DFT results

1. hexagonal GaS (gallium monosulfide) (P63/mmc): r²SCAN+rVV10 enthalpy of formation -0.45 eV/atom; vs experiment: GaS (hexagonal, P63/mmc): formation enthalpy = -209.2 kJ/mol (298 K)
2. tetragonal HfNb3Ru2Zn2 (I4mm): PET-OMAD-S (machine-learned potential) enthalpy of formation -0.14 eV/atom
3. orthorhombic HfTi2Os3Al6 (Imm2): rev-vdW-DF2 (remark: doubtful: it includes the strain energy of another functional's geometry) enthalpy of formation -0.49 eV/atom
4. W4TiN5 (P-6m2): PBEsol enthalpy of formation -0.64 eV/atom
5. tetragonal Sn2NbTe2 (I4/mmm): optB88-vdW enthalpy of formation 0.12 eV/atom
6. monoclinic MoOBr2I2 (C2/m): HSE06 (remark: doubtful: it includes the strain energy of another functional's geometry) enthalpy of formation -0.67 eV/atom
7. tetragonal Pt2As (I4/mmm): LDA enthalpy of formation -0.13 eV/atom
8. Rb2NaRhI4Br2 (C2/m): LDA enthalpy of formation -1.32 eV/atom
9. orthorhombic ordered Cd0.5Mg0.5S (Pmn21): PET-OMat-S (machine-learned potential) enthalpy of formation -1.03 eV/atom
10. Pb2GeSi2 (R-3m): TM (remark: doubtful: it includes the strain energy of another functional's geometry) enthalpy of formation 0.29 eV/atom
11. Ta2Al3Co3 (C222): r2SCAN (remark: doubtful) enthalpy of formation -0.10 eV/atom
12. Sr2Ti2SnO8 (C2/m): PBEsol enthalpy of formation -2.84 eV/atom
13. cubic Cr2Ir (Fd-3m): r2SCAN enthalpy of formation 0.04 eV/atom
14. tetragonal BaRh2GeAs (I4mm): vdW-DF2 enthalpy of formation -0.75 eV/atom
15. cubic LaGa2 (Fd-3m): r2SCAN enthalpy of formation -0.64 eV/atom; vs experiment: LaGa2 (P6/mmm): formation enthalpy = -207 kJ/mol (298.15 K, liquid gallium solution calorimetry)
16. hexagonal Y3CuIn2Al3 (P-62m): PET-OMAD-S (machine-learned potential) enthalpy of formation -0.51 eV/atom
17. AgGa3 (P4/mmm): HSE06 (remark: doubtful: it includes the strain energy of another functional's geometry) enthalpy of formation 0.07 eV/atom
18. orthorhombic Ti2NbMoSi4 (Pmm2): rSCAN (remark: doubtful: it includes the strain energy of another functional's geometry) enthalpy of formation -0.35 eV/atom
19. B3NP2 (Imm2): PET-MAD-S 1.6 (machine-learned potential) enthalpy of formation -0.43 eV/atom
20. YO2 (C2/m): MS0 (remark: doubtful: it includes the strain energy of another functional's geometry) enthalpy of formation -3.26 eV/atom
21. monoclinic ordered Zn0.5Cd0.5O2 (P21/c): PBEsol enthalpy of formation -0.66 eV/atom
22. monoclinic SrPbC4N4S4 (C2): r²SCAN+SOC enthalpy of formation -0.28 eV/atom
23. monoclinic Ba4PN (P2/m): r2SCAN enthalpy of formation -0.76 eV/atom
24. orthorhombic Na3H2F (Immm): PET-MAD-S 1.6 (machine-learned potential) enthalpy of formation -1.17 eV/atom